First-principles data

formula & space group & case & functional & remark & result & experiment \\
\hline
As1 Ga3 P1 Sb1 & P3m1, trigonal & +2% [0001] uniaxial strain, lateral dimensions fixed & HSE06 & - & theoretical lowest direct band-gap energy E_dir 0.192 eV & - \\
Cu1 Ni3 Sn3 & Cm, monoclinic & cell parameters taken from AuNi3Sn3 & HISS & - & theoretical electronic band gap 0.00 eV & - \\
F1 Mg6 N1 Si2 & Fm-3m, cubic & - & PET-MAD-S 1.6 (machine-learned potential) & - & lowest zone-centre optic mode frequency (negative when imaginary) -92.97 cm^-1 & - \\
Al1 B5 N6 & P3m1, trigonal & P = 3 GPa & PBE0@PBE & - & theoretical electronic band gap 5.25 eV & - \\
Al3 Co1 W2 & R-3m, rhombohedral & +1.5% (0001) biaxial strain & PBEsol & - & D(E) averaged from about 0.2 eV below to about 0.2 eV above EF 0.306 states/eV per atom; elastic strain energy 7.697 meV atom⁻¹; mean biaxial stress (tension positive) 6.037 GPa & - \\
Pb3 S2 Se2 Sn1 & Pmm2, orthorhombic & - & mBJ & - & theoretical electronic band gap 0.56 eV & - \\
C2 Mo2 Ta1 & R-3m, rhombohedral & - & SevenNet-l3i5 (machine-learned potential) & - & volume per atom 12.2 Å³ per atom & - \\
C2H8N6NiS2 & P2_1/c, monoclinic & P = 1 GPa & rVV10 & - & theoretical electronic band gap 1.35 eV & - \\
Al5 Co1 & P4/mmm, tetragonal & cell parameters taken from AgAl5 & r2SCAN & - & D(E) averaged from about 0.2 eV below to about 0.2 eV above EF 0.426 states/eV per atom; G_VRH 31.22 GPa; isotropic Young's modulus in the Voigt–Reuss–Hill (VRH) scheme 80.57 GPa; elastic stiffness constant C11 165.0 GPa; elastic stiffness constant C12 27.01 GPa; elastic stiffness constant C13 22.16 GPa & - \\
H1 I1 Na2 & P4/mmm, tetragonal & - & PBEsol+D3 & - & k at 193 nm 0.750 & - \\
Zr2NiS4 & Cm & -3% uniaxial strain along [010] & SevenNet-0 (machine-learned potential) & - & volume per atom 19.3 Å³ per atom & - \\
Al8 Cu3 Ru1 & C222, orthorhombic & - & LAK & - & D(E) averaged from about 0.4 eV below to about 0.4 eV above EF 0.367 states/eV per atom & - \\
Co1 Mo1 Ru1 & P6_3/mmc, hexagonal & uniaxial strain ∥ [1-100]: +2.25% & HSE06 & - & D(E) averaged from about 0.2 eV below to about 0.2 eV above EF 0.354 states/eV per atom & - \\
Al2 Nb1 Ni4 Sc1 & P-6m2, hexagonal & - & r2SCAN & - & volume per atom 13.9 Å³ per atom & - \\
Zn2P2O7 & P21/c & - & optB88-vdW & doubtful: it includes the strain energy of another functional's geometry & formation enthalpy -2.13 eV/atom & Zn2P2O7 (C2/c): formation enthalpy = -600 kcal/mol (single crystal, 298.15 K) \\
Ba2 Cl1 N1 & R-3m, rhombohedral & - & GLLB-SC & - & harmonic mean of the directional hole effective masses 1.909 mₑ & - \\
Cd6 Hg1 S7 & R3m, rhombohedral & - & HSE06 & - & theoretical electronic band gap 1.60 eV & - \\
Ir1 Ta2 & I4/mmm, tetragonal & - & LDA & - & D(E) averaged from about 0.2 eV below to about 0.2 eV above EF 0.978 states/eV per atom; mean magnitude of the group velocity on the Fermi surface 3.607 10⁵ m/s & - \\
ordered Mo0.5W0.5N2 & P-6m2, hexagonal & +2% (11-20) biaxial strain & CHGNet 0.3.0 (machine-learned potential) & - & volume per atom 9.8 Å³ per atom & - \\
Ba2 Ga2 O5 & Imma, orthorhombic & - & mTASK & - & theoretical electronic band gap 2.77 eV & - \\
As2 Ba2 Cu1 Ni1 & P-6m2, hexagonal & - & MACE-MPA-0 (machine-learned potential) & - & elastic stiffness constant C44 32.74 GPa; ν (Hill average) 0.230; vL (polycrystal) 4.008 km/s; shear sound speed (polycrystalline) 2.373 km/s; Debye temperature (elastic) 268.0 K & - \\
In2 Mg3 O6 & R3m, rhombohedral & - & HSE06 & - & electron effective mass m* 0.36 mₑ & - \\
Bi1 Cl1 Se1 & P2_1/m, monoclinic & - & r2SCAN+D3(BJ) & - & theoretical electronic band gap 1.39 eV & - \\
CuScAlSe2Te2 & C2 & - & PBEsol & - & D(E) averaged from about 0.2 eV below to about 0.2 eV above EF 0.190 states/eV per atom & - \\
Ni1 O6 Sr2 Te1 & Immm, orthorhombic & parallel spins & HSE06 & - & theoretical electronic band gap 3.10 eV & Ni1 O6 Sr2 Te1 (C2/m): optical gap = 3.71 eV (from a Tauc plot for direct transitions, at 298 K, by diffuse reflectance, on a powder) \\
Cu9 Fe1 Ti2 & P4/mmm, tetragonal & - & EAM (force field) & - & bulk modulus B 59 GPa & - \\
ordered MgS0.2Te0.8 & Imm2, orthorhombic & - & PBEsol & - & volume per atom 30.8 Å³ per atom & - \\
Al1 Ir1 Mg1 Rh1 & F-43m, cubic & +1% (001) biaxial strain & r2SCAN & - & D(E) averaged from about 0.2 eV below to about 0.2 eV above EF 0.247 states/eV per atom; mean magnitude of the group velocity on the Fermi surface 9.947 10⁵ m/s; elastic strain energy 3.021 meV atom⁻¹; mean biaxial stress (tension positive) 3.570 GPa & - \\
Ge1 Pd1 S1 & Pca2_1, orthorhombic & - & r2SCAN & doubtful: the gap is so narrow that the bands may be inverted & harmonic mean of the directional hole effective masses 0.369 mₑ & - \\
Ge1 Se3 & P2_1/m, monoclinic & -0.8% (001) biaxial strain & r2SCAN+rVV10 & - & D(E) averaged from about 0.2 eV below to about 0.2 eV above EF 0.068 states/eV per atom & - \\
Al3 Fe1 Ru4 & P4/mmm, tetragonal & -2.25% [001] uniaxial strain, lateral dimensions fixed & MS-PBEl & - & magnetic moment 0.00 μB per atom & - \\
Cr1 Ti2 & I4/mmm, tetragonal & -3% (001) biaxial strain & PBEsol & - & D(E) averaged from about 0.2 eV below to about 0.2 eV above EF 1.736 states/eV per atom; mean magnitude of the group velocity on the Fermi surface 2.454 10⁵ m/s; elastic strain energy 21.16 meV atom⁻¹; mean biaxial stress (tension positive) -7.723 GPa & - \\